Al4GaMn2Ni [#47] was studied in PET-OMat-S (machine-learned potential), where its Hill shear modulus equals 51.45 GPa, its isotropic Young's modulus in the Voigt–Reuss–Hill (VRH) scheme equals 134.5 GPa, its Poisson's ratio ν_H in the Hill approximation equals 0.307, its polycrystalline P-wave velocity equals 5.934 km s⁻¹, its polycrystalline transverse sound velocity equals 3.130 km s⁻¹ and its Debye temperature Θ_D from the average sound velocity equals 435.6 K.

tungsten dinitride (WN2) [#194] was studied in PET-OMAD-S (machine-learned potential), where its Hill shear modulus equals 216.7 GPa, its isotropic Young's modulus in the Voigt–Reuss–Hill (VRH) scheme equals 540.0 GPa, its C11 equals 559.3 GPa, its C12 equals 197.8 GPa, its C13 equals 204.3 GPa and its C33 equals 942.3 GPa.

Within PET-OMat-S (machine-learned potential), B3 magnesia is found to have a Hill shear modulus of 52.63 GPa, an isotropic Young's modulus in the Voigt–Reuss–Hill (VRH) scheme of 136.7 GPa, a C11 of 150.4 GPa, a C12 of 95.02 GPa, a C44 of 80.80 GPa and a Poisson's ratio ν_H in the Hill approximation of 0.299. When MgO (NaCl type, Fm-3m) is measured, the Young's modulus is 310 GPa (polycrystal). When MgO (cubic, Fm-3m) is measured, the Poisson's ratio is 0.18. When MgO (rock salt, Fm-3m) is measured, the shear modulus is 130.3 GPa (single crystal, 300 K, Brillouin light scattering with XRD).

Within r²SCAN+D3(BJ), Al4SSe2Te [#156] (on the lattice of Ga4TeSe2S) is found to have a Hill shear modulus of 21.49 GPa, an isotropic Young's modulus in the Voigt–Reuss–Hill (VRH) scheme of 53.84 GPa, a C11 of 97.71 GPa, a C12 of 27.00 GPa and a C13 of 13.77 GPa.

Within MACE-MPA-0 (machine-learned potential), AlLa2O6Ru [#225] is found to have a Hill shear modulus of 60.39 GPa, an isotropic Young's modulus in the Voigt–Reuss–Hill (VRH) scheme of 164.0 GPa, a C11 of 321.2 GPa, a C12 of 127.4 GPa and a C44 of 43.57 GPa.

HfN2Nb [#123] was studied in PET-MAD-S 1.6 (machine-learned potential), where its Hill shear modulus equals 85.95 GPa, its isotropic Young's modulus in the Voigt–Reuss–Hill (VRH) scheme equals 230.4 GPa, its C11 equals 381.7 GPa, its C12 equals 252.5 GPa, its C13 equals 93.41 GPa and its C33 equals 527.5 GPa.

CaHf2O6Sr [#225] was studied in MACE-MPA-0 (machine-learned potential), where its Hill shear modulus equals 94.29 GPa, its isotropic Young's modulus in the Voigt–Reuss–Hill (VRH) scheme equals 238.1 GPa, its C11 equals 341.6 GPa, its C12 equals 80.24 GPa, its C44 equals 75.62 GPa and its Poisson's ratio ν_H in the Hill approximation equals 0.263.

AlN3Sc2 [#12] was studied in PET-MAD-S 1.6 (machine-learned potential), where its Hill shear modulus equals 169.5 GPa and its isotropic Young's modulus in the Voigt–Reuss–Hill (VRH) scheme equals 399.4 GPa.

Within PET-MAD-S 1.6 (machine-learned potential), alpha-calcium metal is found to have a Hill shear modulus of 10.81 GPa, an isotropic Young's modulus in the Voigt–Reuss–Hill (VRH) scheme of 26.94 GPa, a C11 of 23.94 GPa, a C12 of 14.57 GPa, a C44 of 18.72 GPa and a Poisson's ratio ν_H in the Hill approximation of 0.246. As measured, it has a shear modulus of 7.4 GPa (fcc), a Young's modulus of 19.5 GPa, a C11 of 28 GPa, a C12 of 16 GPa (single crystal), a C44 of 16.3 GPa (inelastic neutron scattering) and a Poisson's ratio of 0.305.

CHfNW [#160] was studied in MACE-MPA-0 (machine-learned potential), where its Hill shear modulus equals 114.9 GPa, its isotropic Young's modulus in the Voigt–Reuss–Hill (VRH) scheme equals 303.3 GPa, its C11 equals 434.6 GPa, its C12 equals 222.1 GPa, its C13 equals 206.3 GPa and its C33 equals 388.4 GPa.

Hf3NbO8 [#65] was studied in MACE-MPA-0 (machine-learned potential), where its Hill shear modulus equals 105.5 GPa, its isotropic Young's modulus in the Voigt–Reuss–Hill (VRH) scheme equals 279.6 GPa, its Poisson's ratio ν_H in the Hill approximation equals 0.325, its polycrystalline P-wave velocity equals 6.481 km s⁻¹, its polycrystalline transverse sound velocity equals 3.302 km s⁻¹ and its Debye temperature Θ_D from the average sound velocity equals 498.2 K.

Li4O4Sn [#2] was studied in MACE-MPA-0 (machine-learned potential), where its Hill shear modulus equals 40.26 GPa, its isotropic Young's modulus in the Voigt–Reuss–Hill (VRH) scheme equals 102.3 GPa, its Poisson's ratio ν_H in the Hill approximation equals 0.271, its polycrystalline P-wave velocity equals 5.992 km s⁻¹, its polycrystalline transverse sound velocity equals 3.359 km s⁻¹ and its Debye temperature Θ_D from the average sound velocity equals 502.3 K.

Within PET-OMat-S (machine-learned potential), N6TiZr5 [#12] is found to have a Hill shear modulus of 128.9 GPa, an isotropic Young's modulus in the Voigt–Reuss–Hill (VRH) scheme of 327.4 GPa, a Poisson's ratio ν_H in the Hill approximation of 0.270, a polycrystalline P-wave velocity of 7.695 km s⁻¹, a polycrystalline transverse sound velocity of 4.318 km s⁻¹ and a Debye temperature Θ_D from the average sound velocity of 628.9 K.

Within rigid-ion Morse (force field), Ruddlesden–Popper Ba3O7Sn2 is found to have a Hill shear modulus of 58.53 GPa, an isotropic Young's modulus in the Voigt–Reuss–Hill (VRH) scheme of 150.6 GPa, a max. Γ phonon freq. (computed cell) of 809.1 cm^-1, a Poisson's ratio ν_H in the Hill approximation of 0.286, a polycrystalline P-wave velocity of 5.346 km s⁻¹ and a polycrystalline transverse sound velocity of 2.926 km s⁻¹.

Within PET-OMat-S (machine-learned potential), InLi3 [#225] is found to have a Hill shear modulus of 14.26 GPa, an isotropic Young's modulus in the Voigt–Reuss–Hill (VRH) scheme of 35.79 GPa, a C11 of 33.03 GPa, a C12 of 20.04 GPa, a C44 of 23.96 GPa and a Poisson's ratio ν_H in the Hill approximation of 0.255.

Cd2S3Se2Zn3 [#160] was studied in Stillinger-Weber (force field), where its Hill shear modulus equals 33.21 GPa, its isotropic Young's modulus in the Voigt–Reuss–Hill (VRH) scheme equals 86.59 GPa, its C11 equals 123.4 GPa, its C12 equals 50.52 GPa, its C13 equals 47.71 GPa and its C33 equals 122.9 GPa.

B2 CoFe was studied in EAM (force field), where its Hill shear modulus equals 68.39 GPa, its isotropic Young's modulus in the Voigt–Reuss–Hill (VRH) scheme equals 183.0 GPa, its C11 equals 221.9 GPa, its C12 equals 171.0 GPa and its C44 equals 129.1 GPa.

Within PET-OMAD-S (machine-learned potential), CNNbTa [#123] is found to have a Hill shear modulus of 154.5 GPa, an isotropic Young's modulus in the Voigt–Reuss–Hill (VRH) scheme of 397.7 GPa, a C11 of 509.6 GPa, a C12 of 292.0 GPa, a C13 of 136.7 GPa and a C33 of 647.0 GPa.

Within PET-MAD-S 1.6 (machine-learned potential), Zr2MoN3 [P-3m1] is found to have a Hill shear modulus of 87.23 GPa, an isotropic Young's modulus in the Voigt–Reuss–Hill (VRH) scheme of 233.1 GPa, a C11 of 339.6 GPa, a C12 of 188.3 GPa, a C13 of 174.0 GPa and a C33 of 380.9 GPa.

Within PET-OMat-S (machine-learned potential), La3Sn [#221] is found to have a Hill shear modulus of 21.30 GPa, an isotropic Young's modulus in the Voigt–Reuss–Hill (VRH) scheme of 54.81 GPa, a C11 of 61.45 GPa, a C12 of 33.54 GPa, a C44 of 28.28 GPa and a Poisson's ratio ν_H in the Hill approximation of 0.287.

Within GFN1-xTB (tight binding), Ti3V2CN4 [R-3m] is found to have a Hill shear modulus of 113.0 GPa, an isotropic Young's modulus in the Voigt–Reuss–Hill (VRH) scheme of 291.8 GPa, a C11 of 397.9 GPa, a C12 of 179.8 GPa, a C13 of 145.4 GPa and a C33 of 360.5 GPa.

Ca4GaSb [#166] was studied in PET-MAD-S 1.6 (machine-learned potential), where its Hill shear modulus equals 16.36 GPa, its isotropic Young's modulus in the Voigt–Reuss–Hill (VRH) scheme equals 41.89 GPa, its C11 equals 50.61 GPa, its C12 equals 21.29 GPa, its C13 equals 22.90 GPa and its C33 equals 50.91 GPa.

As3Hg4K [#123] was studied in PET-OMat-S (machine-learned potential) (remark: doubtful: it relaxed to a cell whose proportions differ from the given one's by over 8%), where its Hill shear modulus equals 5.41 GPa, its isotropic Young's modulus in the Voigt–Reuss–Hill (VRH) scheme equals 15.41 GPa, its C11 equals 41.48 GPa, its C12 equals 30.17 GPa, its C13 equals 30.22 GPa and its C33 equals 42.03 GPa.

InAs [Pa-3] was studied in RPBE, where its Hill shear modulus equals 23.71 GPa, its isotropic Young's modulus in the Voigt–Reuss–Hill (VRH) scheme equals 60.23 GPa, its C11 equals 75.42 GPa, its C12 equals 27.77 GPa, its C44 equals 23.64 GPa and its Poisson's ratio ν_H in the Hill approximation equals 0.270. Measurements on InAs (F-43m) find a Young's modulus of 76 GPa (polycrystal) and a Poisson's ratio of 0.3. Measurements on InAs (zincblende, F-43m) find a shear modulus of 31.4 GPa (isotropic polycrystal average).